First-principles data

At the DD-r²SCANH level, CaBiO2I (space group I4mm) shows a calculated smallest direct gap of 3.827 eV.
In experiments on unstrained SiO2 (P42/mnm), the optical gap is 8.75 eV (single crystal, 290 K, optical absorption threshold). At the PBEsol level, alpha-cristobalite SiO2 (space group P41212) (+2% uniaxial strain along [001]) shows a calculated smallest direct gap of 5.562 eV.
At the r²SCAN0 level, post-perovskite calcium stannate (-1% uniaxial strain along [100]) shows a calculated smallest direct gap of 5.613 eV.
At the HSE06 level, BaHfS3 (space group Cmmm) shows a calculated smallest direct gap of 1.710 eV.
At the HSE06 level, zinc-blende Si0.5Ge0.5 (+2.4% biaxial strain in the (110) plane) shows a calculated smallest direct gap of 1.913 eV, an energy relative to the unstrained cell of 15.22 meV/atom and a mean in-plane stress, positive in tension of 4.493 GPa.
At the HSE06 level, γ-Ge3N4 (space group Fd-3m) (+1% uniaxial strain along [001]) shows a calculated smallest direct gap of 3.431 eV, an energy relative to the unstrained cell of 0.950 meV/atom and a uniaxial stress, positive in tension of 3.100 GPa.
When unstrained Cu2SiS3 (Cc) is measured, the band gap is 2.56 eV (powder). According to HSE06, Cu2SiS3 (space group Imm2, orthorhombic) (-1.5% biaxial strain in the (010) plane) has a calculated smallest direct gap of 1.353 eV, an energy relative to the unstrained cell of 3.858 meV/atom and a mean in-plane stress, positive in tension of -2.353 GPa.
At the LDA level, VNbO5 (space group Pmn21, orthorhombic) (+2.4% biaxial strain in the (001) plane, other dimensions held) shows a calculated smallest direct gap of 1.953 eV.
At the r²SCAN+SOC level, ordered TiPtGe0.75Si0.25 (space group Amm2, orthorhombic) shows a calculated smallest direct gap of 0.956 eV.
Experiment gives CaO (Fm-3m) a smallest direct gap of 7.08 eV (assigned to Γ though others put the least direct gap at X, at an unstated temperature). At the DD-r²SCANH level, zinc-blende calcium oxide shows a calculated smallest direct gap of 6.888 eV.
According to B3LYP, AlIrOsHf (space group F-43m, cubic) (on the lattice of TiOsIrAl) has a calculated smallest direct gap of 1.472 eV.
In experiments on Al0.25In0.75P (alloy, P63mc), the band gap is 2.05 eV (nanostructure, 300 K, cathodoluminescence). At the r2SCAN level, ordered Al0.25In0.75P (space group P-43m, cubic) shows a calculated smallest direct gap of 1.687 eV.
According to HSE12s, BiRhSe (space group P213, cubic) (at 10 GPa) has a calculated smallest direct gap of 1.163 eV.
According to PBEsol, AgSrO2 (space group C2/m, monoclinic) (+2.4% uniaxial strain along [001]) has a calculated smallest direct gap of 0.862 eV.
At the r2SCAN level, ordered Ga0.4Al0.6As0.6Sb0.4 (space group Imm2, orthorhombic) (+3% biaxial strain in the (001) plane) shows a calculated smallest direct gap of 0.889 eV.
According to HSE06, SnMgPb2Te4 (space group R3m, rhombohedral) (-2% biaxial strain in the (11-20) plane) has a calculated smallest direct gap of 0.825 eV, an energy relative to the unstrained cell of 6.628 meV/atom and a mean in-plane stress, positive in tension of -1.730 GPa.
According to r²SCAN0, CoLaH6 (space group R-3m, rhombohedral) has a calculated smallest direct gap of 4.486 eV.
At the HSE06 level, InAlSb2 (space group P-4m2) (+2% biaxial strain in the (001) plane, other dimensions held) shows a calculated smallest direct gap of 0.887 eV.
According to HSE06, Ga2InAs3 (space group P63mc, hexagonal) has a calculated smallest direct gap of 0.656 eV.
According to LAK, Ga2Te3 (gallium(III) telluride) (space group Imm2, orthorhombic) has a calculated smallest direct gap of 0.936 eV.
At the vdW-DF-cx level, AgAlGeSe4 (space group I-4) shows a calculated smallest direct gap of 1.534 eV.
According to HSE06, HfTi2GeO8 (space group Cmm2) has a calculated smallest direct gap of 3.291 eV.
At the MS0 level, MgAg2GeS2Te2 (space group Fmm2, orthorhombic) (remark: doubtful: the gap is so narrow that the bands may be crossed or inverted) shows a calculated smallest direct gap of 0.275 eV.
At the LDA level, zinc-blende beryllium sulfide (+0.75% biaxial strain in the (110) plane) shows a calculated smallest direct gap of 5.333 eV.
According to PBEsol, Rb2PI5 (space group I4mm, tetragonal) has a calculated smallest direct gap of 1.911 eV.
According to HSE06+D3, InSiTe3 (space group P-31m, trigonal) (+2.4% biaxial strain in the (0001) plane) has a calculated smallest direct gap of 1.303 eV, an energy relative to the unstrained cell of 10.56 meV/atom and a mean in-plane stress, positive in tension of 2.176 GPa.
Experimentally, Ag2ZnSiS4 (monoclinic, Pc) has a band gap of 3.28 eV (direct). According to HSE06, Ag2ZnSiS4 (space group Pmn21, orthorhombic) has a calculated smallest direct gap of 2.585 eV.
At the SOGGA11-X level, Al2GaBAs4 (space group Pmm2, orthorhombic) (on the lattice of GaAl2BP4) shows a calculated smallest direct gap of 3.107 eV.
At the DSH level, Zn2BeO3 (space group Imm2, orthorhombic) shows a calculated smallest direct gap of 5.014 eV.
According to LDA, Al2InP2Sb (space group Cm, monoclinic) has a calculated smallest direct gap of 1.015 eV.
According to PBEsol, LaSeCl (space group Pnma, orthorhombic) (on the lattice of LaTeCl) has a calculated smallest direct gap of 1.393 eV.
At the HSE06 level, Tl2CdZnF6 (space group P4/mmm) shows a calculated smallest direct gap of 5.173 eV.